(1 1 0)-oriented Cs3IrH6 surface (Fm-3m), 6.3 Å slab | r²SCAN | theoretical Eg (direct): 1.970 eV
AlB2As3 (I-4m2), (100) surface, 3.5 Å film | HSE12s | theoretical Eg (direct): 1.813 eV
Ge4SSe2Te (Pm), sheet, 1-layer slab | HSE | theoretical Eg (direct): 1.802 eV
(11-20)-oriented Pb4SnSSe4 surface (R3m), 6.4 Å slab | TASK | theoretical Eg (direct): 1.278 eV
lanthanum orthoantimonate (LaSbO4) (C2/c), (0 0 1)-oriented surface, 4.1 Å slab | GGA-PBEsol | theoretical Eg (direct): 2.279 eV
strontium metatantalate (SrTa2O6) (P-31m), (11-20)-oriented surface, 5.3 Å slab | HSE | theoretical Eg (direct): 6.069 eV [experimental value: bulk SrTa2O6 (orthorhombic, Pnma): band gap 4.4 eV]
InAl2PSb2 (P3m1) | HISS | theoretical Eg (direct): 0.622 eV
(11-20)-oriented In2Ga2STe3 surface (R3m), 4.1 Å slab | HISS | theoretical Eg (direct): 1.216 eV
(0 1 0)-oriented SrSbS2I surface (P21/m), 13.1 Å slab | HSE | theoretical Eg (direct): 2.743 eV
(1 0 0)-oriented high-pressure uranium trioxide surface, 5.2 Å slab | HSE | theoretical Eg (direct): 4.058 eV [experimental value: bulk UO3 (P21): band gap 2.17 eV (experimental value quoted from Idriss)]
BaAg2GeS4 (I222), (100) surface, 10.0 Å film | HSE (remark: doubtful: a label or description may not fit the structure that was computed) | theoretical Eg (direct): 2.168 eV
K2HgTe2 (C2/m) | SG4 | theoretical Eg (direct): 1.636 eV